Calculated properties

Compound	Symmetry	Case	Method	Remark	Result	observed
hexagonal HfNbN$_2$	P$\bar{6}$m2, No. 187	-	r2SCAN meta-GGA	-	density of states N(E) averaged over approximately E$_F$ ± 0.4 eV 0.352 states/eV per atom	-
trigonal AlBN$_2$	P3m1, No. 156	-	HSE06@PBE	-	theoretical band gap E$_g$ 5.57 eV	-
monoclinic Lu$_2$Si$_2$O$_7$	C2/m, No. 12	-	HSE06@PBE	-	theoretical direct gap E$_g$,dir 6.636 eV	optical gap = 7.15 eV (10 K, exciton peak in synchrotron VUV luminescence excitation)
GeGa2S4	R-3m	at 4 GPa	rev-vdW-DF2	-	volume change -6.886 %	-
hexagonal WMoS$_4$	P$\bar{6}$m2, No. 187	+2% [11$\bar{2}$0] uniaxial strain	PBE+D3(BJ)	doubtful	m$_e$* 0.60 m_e	-
CuSe	P63mc	-	PET-MAD-S 1.6 (machine-learned potential)	-	E$_f$ -0.18 eV per atom	CuSe (P63/mmc): formation enthalpy = -39.6 kJ/mol (at 298 K, by calorimetry)
trigonal PbMnPAs	P3m1, No. 156	-	DFT (PBE)	-	E$_f$ 0.20 eV per atom	-
WSSe	-	isolated sheet	PW91	-	hole effective mass m$_h$* harmonically averaged over directions 0.466 m_e	-
PbHg4S5	Imm2	-2% biaxial strain in the (100) plane	DFT (PBE)	-	maximum first-shell bond length around sulfur 2.858 Å; relative change in the (100) interplanar spacing 2.165 %	-
monoclinic Ni$_3$Sn$_2$Bi$_2$	Cm, No. 8	P = 9 GPa	MACE-MPA-0 (machine-learned potential)	-	volume per atom 18.3 Å3/atom	-
tetragonal PbGeC$_2$	P$\bar{4}$m2, No. 115	+2% [110] uniaxial strain	DFT (PBEsol)	-	average strain perpendicular to the loading direction -0.571 %	-
trigonal CdHgZnS$_3$	P3m1, No. 156	[1$\bar{1}$00]–[11$\bar{2}$0] shear strain: +4.5%	DFT (PBEsol)	-	total energy per atom referenced to zero strain 3.292 meV/atom; shear stress 1.017 GPa	-